Calculated properties

[r2SCAN+rVV10] Hf₃InN (Cmcm): magnetization M = 0.00 Bohr magnetons per atom
[an independent-particle absorption spectrum (r2SCAN+rVV10, shifted to HSE06's gap)] tetragonal AuBr₃Cs perovskite (I4/mmm) (remark: on HSE06's gap): birefringence at a wavelength of 589 nm = 1.205, refractive index at 589 nm = 1.17
[r2SCAN+rVV10] Ac₂Se₃SnTe₄ (Amm2): magnetization M = 0.00 Bohr magnetons per atom
[r²SCAN] cubic Rb2TiF6 (Fm-3m): density = 3.51 g/cm^3, energy relative to the most stable decomposition products = 19 meV/atom, atomization energy per atom = 4.79 eV per atom; vs measured: Rb2TiF6 (P-3m1): density = 3.6 g/cm³
[r²SCAN] BaSbO3Se (R-3): density = 4.85 g/cm^3, energy relative to the most stable decomposition products = 45 meV/atom, atomization energy per atom = 4.52 eV per atom
[r2SCAN+rVV10] Ag₂CdI₄ (I-4): magnetization M = 0.00 Bohr magnetons per atom
[PBEsol] rhombohedral FLaO: heat of formation = -3.88 eV per atom; vs measured: formation enthalpy = -1211 kJ/mol (powder, 298 K, oxide melt drop solution calorimetry)
[r2SCAN with independent particles and HSE06's gap, where absorption reaches 1 per μm] CdK₆O₄ (P6₃mc): optical absorption edge taken at α = 1 μm⁻¹ = 3.05 eV
[r²SCAN] La2H5 (P4/mmm): phonon-limited resistivity at 300 K along the most conductive direction (r2SCAN) = 54.84 μΩ·cm, resistivity ratio of the least conductive to the most conductive direction at the r2SCAN level = 2.43, phonon contribution to the resistivity at 77 K (Ziman formula, r2SCAN meta-GGA) = 12.13 μΩ·cm, phonon-limited TCR at 300 K = 0.399 % per K, τ_Drude (300 K, r2SCAN) = 11.6 fs, r2SCAN plasma frequency = 2.48 eV
[r2SCAN+rVV10] Bi₂O₄Sr (C2/m): largest principal effective mass of holes = 23.81 mₑ, energy separation between the highest and second-highest valence bands at the VBM k-point = 0.39 eV, minimum energy separation to the next conduction band for states near the CBM = 0.24 eV, minimum VB1–VB2 splitting over states near the VBM = 0.16 eV
[r²SCAN] P₂RbRu₂ (I4/mmm): magnetization M = 0.00 Bohr magnetons per atom
[r²SCAN] Sr2ZrTeO6 (R-3): calculated Kane parameter Ep for the transition across the lowest direct bandgap = 1.74 eV
[r2SCAN+rVV10] I₂Pb₃S₃Sn (P3m1): calculated electronic band gap = 0.93 eV
[PBE] Li2CaC6P (P3m1): magnetization M = 0.00 Bohr magnetons per atom
[r2SCAN+rVV10] NASICON-type O₁₂P₃Ti₂Tl: magnetization M = 0.00 Bohr magnetons per atom
[r2SCAN+rVV10] PdGa2Br8 (C2/m): calculated smallest direct band-gap energy Eg,dir = 1.67 eV